Q: What does DFT-r2SCAN give for Ag3V4Ba3 in P2_1/m, #11?
A: The atomic volume is 27.8 Å³ per atom.

Q: What does r2SCAN+rVV10 give for TaSc2MgS6 in C2/m, #12?
A: The atomic volume is 20.2 Å³ per atom.

Task: estimate the r2SCAN+D4 result for GeSb4Se4 in P3m1.
Answer: atomic volume 27.9 Å³ per atom

Task: estimate the DFT-r2SCAN result for Nb2MgO6 in P3, #143.
Answer: atomic volume 11.2 Å³ per atom
In experiments on Nb2MgO6 (Pbcn), the volume is 11.31 Å³/atom (diffraction).

Task: estimate the r2SCAN+rVV10 result for Mg5SiP2 in C2/c.
Answer: atomic volume 21.6 Å³ per atom

Q: What does DFT-r2SCAN give for BaPbO3 in Imma?
A: The atomic volume is 15.8 Å³ per atom.
Measurements on BaPbO3 (Imma) find a volume of 15.44 Å³/atom (diffraction).

Q: What does r2SCAN+rVV10 give for Sr3Y2Sb4 in P1?
A: The atomic volume is 32.8 Å³ per atom.

Task: estimate the DFT-r2SCAN result for CrTi3C in P4/mmm, #123.
Answer: atomic volume 14.0 Å³ per atom

Task: estimate the r2SCAN0 result for CsPO3 in P2_12_12_1, #19.
Answer: atomic volume 18.4 Å³ per atom

Q: What does r2SCAN+rVV10 give for NiBSb2 in I4/mmm, #139?
A: The atomic volume is 18.1 Å³ per atom.

Task: estimate the DFT-r2SCAN result for Ni2Cu3Au4 in I4/mmm.
Answer: atomic volume 14.0 Å³ per atom

Q: What does DFT-r2SCAN give for Ta2ZnO5 in P2_1/c, #14?
A: The atomic volume is 12.7 Å³ per atom.

Q: What does DFT-r2SCAN give for Ta2PtSn3 in P4/mmm?
A: The atomic volume is 21.8 Å³ per atom.

Task: estimate the r2SCAN+rVV10 result for PNTe in P-1, #2.
Answer: atomic volume 21.6 Å³ per atom

Q: What does DFT-r2SCAN give for CuRhSr in Imma, #74?
A: The atomic volume is 18.5 Å³ per atom.

Q: What does DFT-PBEsol give for Ni3Co in P6_3/mmc, #194?
A: The atomic volume is 10.4 Å³ per atom.